Computed values

monoclinic Ti-Pd compound Ti2Pd7 (C2/m) by EAM (force field) => shear modulus (VRH average) 35.77 GPa, Young's modulus (Voigt–Reuss–Hill average) 99.84 GPa, Voigt-Reuss-Hill Poisson ratio ν_VRH 0.396, aggregate compressional wave velocity VP 4.621 km/s, vt (polycrystal) 1.921 km/s, Debye temperature ΘD from the average sound velocity 256.8 K
tetragonal Ta-V-Ni-Ga compound TaVNi12Ga2 (I4/mmm) by MACE-MPA-0 (machine-learned potential) (remark: without LO-TO splitting) => highest Γ-point phonon frequency 266 1/cm
monoclinic Rb2InGaAs2O (Cm), at 1 GPa by DFT-PBEsol => electron effective mass m* 0.15 m_0
monoclinic C2H9N4Te4P (Cc), at 2.5 GPa by rVV10 (remark: without LO-TO splitting) => highest Γ-point phonon frequency 3416 1/cm
ZnCdNbN3 (Cm) by r²SCAN-L => calculated energy band gap 1.91 eV
rhombohedral yttrium scandium oxide Y3ScO6 (R-3), +3% uniaxial strain along [0001] by TPSSh => calculated minimum direct energy gap 5.512 eV
monoclinic Pd-Ni compound Pd5Ni (C2/m), on the lattice of Pd5Au by DFT-HSE06 => net spin moment 0.47 μB/atom
rhombohedral Ni-Ag-Cu compound NiAgCu5 (R3m), +2% biaxial strain in the (0001) plane, other dimensions held by SevenNet-l3i5 (machine-learned potential) => E(ε) − E(0) 9.511 meV atom⁻¹, avg. in-plane stress (+ = tension) 5.719 GPa
LiAlS2 (I-42d) by PET-OMat-S (machine-learned potential) => lowest Γ-point phonon frequency excluding acoustic modes (imaginary reported as negative) 134.2 1/cm
rhombohedral sodium copper chloride Na4CuCl5 (R3m) by DFT-PBEsol => direction-averaged hole mass mh (harmonic mean) 1.678 m_0
monoclinic BaSiP2O8 (C2/m) by WC => calculated minimum direct energy gap 5.687 eV
Cd5Zn3Se6Te2 (R3m) by DFT-r2SCAN (remark: doubtful: the gap is so narrow that the bands may be inverted) => electron effective mass m* 0.08 m_0
orthorhombic Sr4Co5Pd3Sn2Ge6 (Fmm2) by DFT-r2SCAN => E_f -0.39 eV per atom
hexagonal Eu-Pd compound EuPd5 (P6/mmm), +0.5% biaxial strain in the (0001) plane by DFT-PBEsol => mean density of states in a window of roughly ±0.2 eV centred on EF 2.691 states/eV per atom, spin polarisation near the Fermi level 67.37 %, maximum local spin moment 6.408 μB, E(ε) − E(0) 0.485 meV atom⁻¹, avg. in-plane stress (+ = tension) 1.105 GPa
ScLiO2 (P63/mmc) by AM05 => lowest Γ-point phonon frequency excluding acoustic modes (imaginary reported as negative) -134.5 1/cm
monoclinic Pt-Pd compound PtPd5 (C2/m) by EAM (force field) => V/N 14.6 Å3/atom
monoclinic In3GaP2Sb2 (Cm) by M06-SX => calculated minimum direct energy gap 0.346 eV
Gd2CN2O2 (P-3m1) by optB86b-vdW+U+SOC => net spin moment 1.99 μB/atom
trigonal cesium yttrium scandium sulfide Cs2YScS4 (P-3m1) by DFT-HSE06 => E_f -1.94 eV per atom
Ba3BiO (Pm-3m), +2% biaxial strain in the (111) plane by PET-OMat-S (machine-learned potential) => V/N 34.4 Å3/atom
KCdBiBr6 (P312) by DFT-r2SCAN => E_f -1.30 eV per atom
cubic CaMnO3 by DFT-r2SCAN (remark: not the ground state) => E_f -2.56 eV per atom [experiment: CaMnO3 (Pnma): formation enthalpy = -1238 kJ/mol (powder)]
trigonal Hf3Ti2Se7Te3 (P3m1) by DFT (LDA) => mean density of states in a window of roughly ±0.4 eV centred on EF 0.358 states/eV per atom
Cd7STe6 (R3m) by PET-OMAD-S (machine-learned potential) (remark: without LO-TO splitting) => highest Γ-point phonon frequency 264 1/cm
cubic Zr-Ir-Cu-Al compound ZrIrCuAl (P-43m) by vdW-DF-cx => mean density of states in a window of roughly ±0.4 eV centred on EF 0.579 states/eV per atom
2H delafossite CuCrO2, +1.5% biaxial strain in the (0001) plane by DFT (LDA) => net spin moment 0.75 μB/atom
rhombohedral zinc manganese titanium oxide ZnMn2TiO6 (R3), +0.75% biaxial strain in the (0001) plane by DFT-r2SCAN (remark: doubtful) => direction-averaged hole mass mh (harmonic mean) 3.104 m_0
cubic Pt-Ni compound Pt7Ni (Fm-3m), spins alternating (111) planes by DFT-PBEsol => V/N 14.6 Å3/atom
Pt2B (Pnnm), at 16 GPa by DFT-HSE06 => calculated energy band gap 0.00 eV
LaFeO3 (P4mm) by r²SCAN0 => energy at which optical absorption first reaches 10 per micrometre 5.188 eV, 589 nm reflectivity 13.68 %, real part of the complex refractive index at 589 nm 2.174, absorption index k at 589 nm 0.000, real part of the complex refractive index at 193 nm 2.894, absorption index k at 193 nm 0.075
Mg5FeNi2O8 (P4/mmm) by MACE-MPA-0 (machine-learned potential) (remark: not the ground state; without LO-TO splitting) => highest Γ-point phonon frequency 454 1/cm
hexagonal sodium tantalum oxide NaTaO2 (P6_3/mmc) by DFT-PBEsol => calculated energy band gap 1.35 eV